Simulation summary

According to PBE+U, Gd6WO12 [R-3] has a net magnetic moment of 0.00 μB/atom.
According to r2SCAN, niobium titanium oxide (NbTi3O8) [Pmm2] has a volume of 17.5 Å³/atom.
Experimentally, unstrained O9Te2V2 (Fdd2) has a volume of 13.21 Å³/atom (diffraction). According to PET-MAD-S 1.6 (machine-learned potential), O9Te2V2 [Fdd2] (+1% biaxial strain in the (001) plane) has a volume of 13.5 Å³/atom.
At the PBEsol level, hafnium titanium oxide (Hf3TiO8) [P-4m2] (on the lattice of Hf3ZrO8) shows a mean distance to the nearest neighbour of 2.029 Å and a mean distance from the Ti site to its 4 nearest neighbours of 1.994 Å.
Experiment gives O6Sb2W (tungstibite, P21212) a density of 6.9 g/cm³ (single crystal). At the PBEsol level, O6Sb2W [Aea2] shows a lattice constant a of 5.314 Å, a lattice constant b of 16.88 Å, a lattice constant c of 5.420 Å, a density of 7.149 g/cm³ and a mean distance to the nearest neighbour of 1.938 Å.
According to WC, europium iron oxide (Eu3FeO) [Pm-3m] (remark: doubtful) has a density of states within about 0.2 eV of the Fermi level of 1.551 states/eV per atom and a spin polarisation near the Fermi level of -45.50 %.
According to PBE, HfSnSi2O8 [Immm] has a mean electron effective mass of 0.35 m_e.
Measurements on SiO2 (P43212) find a = 4.969, c = 6.925 Å (α-cristobalite) and a density of 2.3 g/cm³ (cristobalite, tetragonal). According to PBE, α-cristobalite SiO2 [P43212] has a lattice constant a of 5.092 Å, a lattice constant c of 7.111 Å, a density of 2.165 g/cm³ and a mean distance to the nearest neighbour of 1.625 Å.
At the PBEsol level, CSiTiW [R3m] shows a density of states within about 0.2 eV of the Fermi level of 0.714 states/eV per atom and a mean Fermi velocity of 3.792 10⁵ m/s.
According to LDA, Al3AsPSb [Imm2] (remark: without LO-TO splitting) has a highest zone-center phonon frequency of 405 cm-1.
At the PBE level, vanadium niobium sulfide (VNbS4) [Cmmm] (+1% biaxial strain in the (001) plane) shows a longest distance from Nb to its first shell of neighbours of 2.534 Å and a strain normal to the (001) plane of -0.665 %.
At the Stillinger-Weber (force field) level, Cd2S2SeZn [P3m1] shows an elastic constant C44 of 35.43 GPa.
At the PBE level, berlinite (aluminum phosphate) [P3221] shows a mean electron effective mass of 0.51 m_e.
At the r2SCAN level, TiWRuCo intermetallic [P4mm] shows a density of states within about 0.2 eV of the Fermi level of 0.574 states/eV per atom, a mean Fermi velocity of 3.895 10⁵ m/s, a spin polarisation near the Fermi level of -20.64 % and a largest spin moment on one atom of 1.498 μB.
According to PW91, Ge3Se2Sn2Te3 [Cm] (-1.5% biaxial strain in the (001) plane) has a theoretical band gap of 0.00 eV.
According to GLLB-SC, ZrCl4 [P2/c] (at 6 GPa) (remark: doubtful) has a hole mass (harmonic mean over directions) of 1.289 m_e.
According to PBE, lanthanum aluminum niobium oxide (LaAlNb2O8) [Cm] has a formation energy of -2.85 eV/atom.
According to SevenNet-0+D3(BJ) (machine-learned potential), Cd2Mn2SeTe3 [Cm] (+4.5% biaxial strain in the (001) plane, other dimensions held) has an energy relative to the unstrained cell of 32.60 meV/atom and a mean in-plane stress, positive in tension of 3.432 GPa.
According to WC, Al3AsP2 [P3m1] has a mean electron effective mass of 0.32 m_e.
According to PET-OMat-S (machine-learned potential), tantalum tungsten carbide (TaWC) [P3m1] has a volume of 13.3 Å³/atom.
At the PBEsol level, titanium tantalum silicide (TiTaSi2) [R-3m] shows a density of states within about 0.2 eV of the Fermi level of 0.605 states/eV per atom, a mean Fermi velocity of 4.073 10⁵ m/s, a Drude plasma energy (mean over directions) of 4.430 eV, a Drude plasma energy (in the basal plane) of 4.583 eV, a Drude plasma energy (along c) of 4.107 eV and a resistivity times mean free path, ρλ (mean over directions) of 11.81 10⁻¹⁶ Ω m².
According to PBEsol, ScTaV2Re2 intermetallic [Imm2] (at 12 GPa) has a longest distance from Re to its first shell of neighbours of 2.544 Å and a change in volume of -4.650 %.
At the SevenNet-l3i5 (machine-learned potential) level, lanthanum yttrium aluminum oxide (La2YAlO6) [P3m1] (remark: without LO-TO splitting) shows a highest zone-center phonon frequency of 674 cm-1.
At the PBE level, Ge2SSeZr2 [P4mm] (remark: doubtful: it includes the strain energy of another functional's geometry) shows a formation energy of -1.08 eV/atom.